Simulation summary

lanthanum niobium oxide (LaNbO$_{3}$) [Pbca, #61] by r2SCAN → average volume per atom 14.2 Å3/atom
Pt4CuSb3 [P63/mmc] by r²SCAN+rVV10 → average volume per atom 18.8 Å3/atom
lead copper oxide (PbCu$_{2}$O$_{4}$) [I4$_{1}$/a, #88] by r²SCAN+U → average volume per atom 10.9 Å3/atom
CrF2 [P21/c] by r²SCAN+U → calculated band gap E$_{g}$ 1.97 eV
thallium tin sulfide (Tl$_{2}$SnS$_{2}$) [P-3m1, #164] by PBEsol → ΔH$_{f}$ -0.36 eV per atom
manganese hafnium selenide (Mn$_{2}$HfSe$_{4}$) [P4$_{1}$22, #91] by r²SCAN+rVV10 → maximum local magnetic moment 4.35 μB, net magnetization 0.00 T, energy of the lowest non-ferromagnetic order relative to the ferromagnetic state -83 meV per magnetic atom
Zr-W-Mn-Fe compound Zr$_{2}$WMn$_{2}$Fe [Cmcm, #63] by r2SCAN → bulk modulus B$_{0}$ 131 GPa
magnesium scandium zirconium oxide (MgSc$_{2}$ZrO$_{6}$) [Ibca, #73] by HSE06 → calculated minimum vertical gap between the valence and conduction bands 5.89 eV, calculated band gap in the presence of spin-orbit coupling 5.89 eV
cadmium iron vanadium oxide (CdFe$_{4}$V$_{2}$O$_{12}$) [R3m, #160] by HSE06 → total magnetic moment per atom 0.00 μB per atom
palladium phosphide (Pd$_{15}$P$_{2}$) [R-3, #148], (10-11) surface by r2SCAN → specific surface energy 1.55 J m⁻²
Zn2InO4 [P-1] by r2SCAN → maximum local magnetic moment 0.57 μB, net magnetization 0.00 T, energy of the lowest non-ferromagnetic order relative to the ferromagnetic state -6 meV per magnetic atom
Ti-Fe-Al compound Ti$_{2}$Fe$_{3}$Al [P6$_{3}$/mmc, #194] by r2SCAN → total magnetic moment per atom 0.59 μB per atom
zinc iron sulfide (ZnFe$_{2}$S$_{4}$) [Pmn2$_{1}$, #31] by r2SCAN → total magnetic moment per atom 0.00 μB per atom
scandium aluminum oxide (ScAl$_{3}$O$_{6}$) [C2/c, #15] by r2SCAN → calculated band gap E$_{g}$ 5.16 eV
Y$_{3}$CuAs$_{2}$O$_{2}$ [P2$_{1}$/m, #11] by r²SCAN+rVV10 → ΔH$_{f}$ -2.35 eV per atom
BiHg$_{3}$TeS$_{3}$Br [P6$_{3}$mc, #186] by r²SCAN+rVV10 → calculated band gap E$_{g}$ 1.82 eV
Cu6RuO8 [P-1] by r2SCAN → density 6.05 g/cm3, cohesion energy 4.29 eV per atom
ruthenium phosphide (Ru$_{2}$P) [Fm-3m, #225] by r2SCAN → density 9.25 g/cm3, ΔE vs. competing phases 102 meV per atom, cohesion energy 5.69 eV per atom, electronic DOS g(E$_{F}$) 1.20 per eV per atom; vs expt.: Ru2P (Pnma): density = 9.855 g/cm³ (x-ray)
Mg5VO6 [C2/m] by r2SCAN → total magnetic moment per atom 0.00 μB per atom
Co-Ru compound CoRu$_{3}$ [R-3m, #166] by r2SCAN → density 11.60 g/cm3, ΔE vs. competing phases 64 meV per atom, cohesion energy 5.84 eV per atom, electronic DOS g(E$_{F}$) 0.87 per eV per atom
In$_{2}$Ge$_{2}$S$_{3}$ [R3m, #160] by r²SCAN+rVV10 → total magnetic moment per atom 0.00 μB per atom
calcium lanthanum cobalt nitride (Ca$_{5}$LaCo$_{6}$N$_{6}$) [C222, #21] by r2SCAN → maximum local magnetic moment 1.38 μB, net magnetization 0.00 T, absolute DOS spin polarization at E$_{F}$ 0.00 %, energy of the lowest non-ferromagnetic order relative to the ferromagnetic state -165 meV per magnetic atom
AgTeOF$_{5}$ [C2/c, #15] by r2SCAN → density 4.70 g/cm3, cohesion energy 3.29 eV per atom
Mg-Mn-Ni compound MgMn$_{3}$Ni$_{4}$ [Im-3m, #229] by r2SCAN → density 6.99 g/cm3, ΔE vs. competing phases 6 meV per atom, cohesion energy 4.00 eV per atom, electronic DOS g(E$_{F}$) 0.36 per eV per atom
copper aluminum tin oxide (CuAlSn$_{2}$O$_{6}$) [C2/m, #12] by PET-MAD, harmonic, on a structure that the potential relaxed and DFT didn't → lowest Γ-point optical phonon frequency from a machine-learned potential (negative if imaginary) 23 cm-1, MLIP highest zone-center phonon frequency without the non-analytical correction 799 cm-1, lowest phonon frequency at cell-doubling wavevectors from a machine-learning potential (negative if imaginary) 10 cm-1, imaginary soft-mode frequency from an ML potential (most negative value, 0 if none) 0 cm-1, highest phonon frequency from a machine-learned interatomic potential 810 cm-1, ⟨ω$_{ph}$⟩ (ML potential) 390 cm-1
lutetium nickel oxide (Lu$_{2}$NiO$_{4}$) [Cccm, #66] by r²SCAN+U → average volume per atom 13.1 Å3/atom
Co2FeAl [Fm-3m] by r2SCAN → ΔH$_{f}$ -0.40 eV per atom; vs expt.: Co2FeAl (alloy, Pm-3m): formation enthalpy = -90 kJ/mol (298 K, high-temperature direct synthesis calorimetry)
BaZn2S3 [Pca21] by r2SCAN → ΔH$_{f}$ -1.40 eV per atom
Al3CrO6 [R3] by r²SCAN+U → total magnetic moment per atom 0.00 μB per atom
Y6As5S [P3112] by r²SCAN+rVV10 → bulk modulus B$_{0}$ 86 GPa
BeSc$_{2}$SiN$_{4}$ [P2$_{1}$, #4] by r2SCAN → bulk modulus B$_{0}$ 173 GPa
HfNb$_{3}$TeS [P4mm, #99] by r2SCAN → shear modulus 55 GPa, elastic modulus (E) 137 GPa